According to r2SCAN0, a neutral S-on-Ge antisite in GeSH2 in Cm (36-atom cell) (remark: doubtful) has a theoretical maximum gap around the Fermi energy of 2.271 eV.
According to DD-r2SCANH, Ca_Sr in tetragonal ScSr2SbO6 in I4/m, no. 87 (site fraction 1/8) has a theoretical maximum gap around the Fermi energy of 6.944 eV and a theoretical HOMO-LUMO gap of 6.944 eV.
According to LDA, Ir_In in 3R-InAgO2 (site fraction 1/7) has a theoretical maximum gap around the Fermi energy of 0.509 eV and a theoretical HOMO-LUMO gap of 0.000 eV. Experimentally, undoped InAgO2 (α, delafossite, R-3m) has a band gap of 1.9 eV.
At the RS-DDH level, V_P⁰ (site 4 of 7) in rhombohedral Al6BP7 in R3m, no. 160 (supercell of 56 atoms) (remark: doubtful) shows a theoretical maximum gap around the Fermi energy of 0.493 eV, a total spin magnetic moment of the cell of 0.500 Bohr magnetons and a maximum local spin moment of 0.040 Bohr magnetons.
According to HSE06, La_W (site 2 of 2) in γ-WO3 (site fraction 1/8) has a theoretical maximum gap around the Fermi energy of 1.847 eV, a theoretical HOMO-LUMO gap of 1.847 eV, a total spin magnetic moment of the cell of 1 Bohr magnetons and a maximum local spin moment of 0.577 Bohr magnetons. As measured, undoped WO3 (monoclinic, P21/c) has a band gap of 2.61 eV (powder, UV-vis diffuse reflectance).
According to HSE06, N_O (site 2 of 3) in monoclinic InAgSe2O8 in C2/m, no. 12 (site fraction 1/32) has a theoretical maximum gap around the Fermi energy of 1.869 eV, a theoretical HOMO-LUMO gap of 1.869 eV, a total spin magnetic moment of the cell of 1 Bohr magnetons and a maximum local spin moment of 0.490 Bohr magnetons.
According to PBEsol, orthorhombic SiO2 in Pnnm, no. 58 has a theoretical maximum gap around the Fermi energy of 5.623 eV and a theoretical HOMO-LUMO gap of 5.623 eV. In experiments on SiO2 (phase not stated), the band gap is 9.0 eV (300 K).
At the B3LYP level, V_F⁰ in monoclinic Cs2TeO2F4 in C2/m, no. 12 (supercell of 36 atoms) shows a theoretical maximum gap around the Fermi energy of 2.675 eV, a theoretical HOMO-LUMO gap of 2.675 eV, a total spin magnetic moment of the cell of 1 Bohr magnetons and a maximum local spin moment of 0.312 Bohr magnetons.
According to r2SCANh, I_Cl⁰ in orthorhombic ZrI2Cl in Amm2, no. 38 (supercell of 32 atoms) (remark: doubtful) has a theoretical maximum gap around the Fermi energy of 0.847 eV.
At the DD-r2SCANH level, B4N3P in Amm2 shows a theoretical maximum gap around the Fermi energy of 1.697 eV and a theoretical HOMO-LUMO gap of 1.697 eV.
According to r2SCAN+D3(BJ), Ga_Cd (next to 3 S and 1 Te) in trigonal Cd3Mg3STe5 in P3m1, no. 156 (site fraction 1/12) (remark: doubtful: the moment doesn't fit the electron count, so bands are partly filled on this k-mesh) has a theoretical maximum gap around the Fermi energy of 0.332 eV and a theoretical HOMO-LUMO gap of 0.000 eV.
According to B3LYP, Ru_Cu in chalcopyrite-type CuPN2 (site fraction 1/8) (remark: doubtful: the moment doesn't fit the electron count, so bands are partly filled on this k-mesh) has a theoretical maximum gap around the Fermi energy of 0.484 eV, a theoretical HOMO-LUMO gap of 0.000 eV, a total spin magnetic moment of the cell of 1.5 Bohr magnetons and a maximum local spin moment of 1.093 Bohr magnetons.
According to TPSSh, Be substituting for Mg in orthorhombic MgSiN2 in Pna21 (1 in 8) has a theoretical maximum gap around the Fermi energy of 5.094 eV and a theoretical HOMO-LUMO gap of 5.094 eV. Experiment gives undoped MgSiN2 (wurtzite-type superstructure, orthorhombic, Pna21) a band gap of 5.6 eV (powder, X-ray absorption and emission spectroscopy).
At the r2SCAN0 level, As_Ga⁰ (site 2 of 2) in monoclinic Ga2In6As7Sb in Cm, no. 8 (supercell of 48 atoms) shows a theoretical maximum gap around the Fermi energy of 0.377 eV and a theoretical HOMO-LUMO gap of 0.377 eV.
At the HSE06 level, monoclinic manganese cadmium arsenide (MnCd7As16) in C2, no. 5 (distant dopant pair) shows a theoretical maximum gap around the Fermi energy of 0.930 eV, a theoretical HOMO-LUMO gap of 0.930 eV, a total spin magnetic moment of the cell of 10 Bohr magnetons, a maximum local spin moment of 4.617 Bohr magnetons and a pair interaction energy (negative = attractive) of 0.001 eV.
At the r²SCAN level, a neutral Zn-on-Se antisite (next to 4 Zn) in Hg2Zn2Se3Te in P-4m2 (32-atom cell) (remark: doubtful: the moment doesn't fit the electron count, so bands are partly filled on this k-mesh) shows a theoretical maximum gap around the Fermi energy of 0.250 eV and a theoretical HOMO-LUMO gap of 0.000 eV.
At the HSE06+D3 level, Te substituting for Se (site 1 of 3) in Si2SSe3 in Cm (1 in 24) shows a theoretical maximum gap around the Fermi energy of 3.020 eV and a theoretical HOMO-LUMO gap of 3.020 eV.
According to HISS, Pt_Sc (site 1 of 2) in orthorhombic scandium sulfide (Sc2S3) in Fddd, no. 70 (site fraction 1/16) has a theoretical maximum gap around the Fermi energy of 1.322 eV, a theoretical HOMO-LUMO gap of 1.322 eV, a total spin magnetic moment of the cell of 1 Bohr magnetons and a maximum local spin moment of 0.484 Bohr magnetons. In the lab, undoped Sc2S3 (Fddd) shows a band gap of 2.8 eV.
At the DD-r2SCANH level, a neutral Zn-on-Ca antisite (site 1 of 2) in Ca3ZnO4 in Pmn21 (32-atom cell) shows a theoretical maximum gap around the Fermi energy of 5.074 eV and a theoretical HOMO-LUMO gap of 5.074 eV.
According to r2SCAN+D3(BJ)-ATM+SOC, Te_S in cubic tin sulfide (SnS2) in Fd-3m, no. 227 (site fraction 1/32) has a theoretical maximum gap around the Fermi energy of 1.041 eV and a theoretical HOMO-LUMO gap of 1.041 eV. In the lab, SnS2 (P-3m1) shows a band gap of 2.22 eV (single crystal, n-type, grown by chlorine vapor transport).
At the HSE06 level, ZnGeO3 ilmenite shows a theoretical maximum gap around the Fermi energy of 4.364 eV and a theoretical HOMO-LUMO gap of 4.364 eV.
At the WC level, a neutral As vacancy (site 4 of 4) in Ga2Al3PAs4 in R3m (70-atom cell) shows a theoretical maximum gap around the Fermi energy of 0.747 eV and a theoretical HOMO-LUMO gap of 0.118 eV.
At the r²SCAN level, As_P⁰ in orthorhombic Ga3PAs2 in C222_1, no. 20 (supercell of 24 atoms) shows a theoretical maximum gap around the Fermi energy of 1.365 eV and a theoretical HOMO-LUMO gap of 1.365 eV.
According to HISS, Pd_Mg in geikielite (TiMgO3) in R-3, no. 148 (site fraction 1/8) has a theoretical maximum gap around the Fermi energy of 3.997 eV, a theoretical HOMO-LUMO gap of 3.997 eV, a total spin magnetic moment of the cell of 2 Bohr magnetons and a maximum local spin moment of 1.461 Bohr magnetons. When undoped TiMgO3 (geikielite, R-3) is measured, the band gap is 3.7 eV.
At the HSE06 level, Hg_Zn in stannite-type InZn2CuS4 (site fraction 1/8) shows a theoretical maximum gap around the Fermi energy of 1.849 eV and a theoretical HOMO-LUMO gap of 1.849 eV.
According to DD-PBE0, Rb on the K site in Cs₂KRhF₆ in Fm3̄m, No. 225 (1 out of 4) has a theoretical maximum gap around the Fermi energy of 7.614 eV and a theoretical HOMO-LUMO gap of 7.614 eV.
According to HSE06, Na_i⁰ in orthorhombic sodium plutonium oxide (Na3PuO4) in Fmmm, no. 69 (supercell of 32 atoms) has a theoretical maximum gap around the Fermi energy of 0.816 eV, a theoretical HOMO-LUMO gap of 0.579 eV, a total spin magnetic moment of the cell of 13 Bohr magnetons and a maximum local spin moment of 3.765 Bohr magnetons.
At the r2SCAN+D3(BJ)-ATM level, Y_Nb in rhombohedral NbKO3 in R3m, no. 160 (site fraction 1/7) shows a theoretical maximum gap around the Fermi energy of 2.748 eV and a theoretical HOMO-LUMO gap of 0.000 eV.
According to LDA, a neutral O vacancy (site 4 of 12) in CdGa5Al5O16 in Cm (27-atom cell) has a theoretical maximum gap around the Fermi energy of 1.305 eV and a theoretical HOMO-LUMO gap of 1.305 eV.
At the r²SCAN level, Ga substituting for Si in Ge5Si in P2/m (1 in 8) shows a theoretical maximum gap around the Fermi energy of 0.428 eV and a theoretical HOMO-LUMO gap of 0.000 eV.
At the r²SCAN level, Se_O (4-fold site) in orthorhombic InLaO3 (site fraction 1/24) shows a theoretical maximum gap around the Fermi energy of 2.989 eV and a theoretical HOMO-LUMO gap of 2.989 eV.
According to HSE06, La substituting for Ce in CsCeCuS3 in Cmcm (1 in 6) has a theoretical maximum gap around the Fermi energy of 1.794 eV and a theoretical HOMO-LUMO gap of 0.000 eV.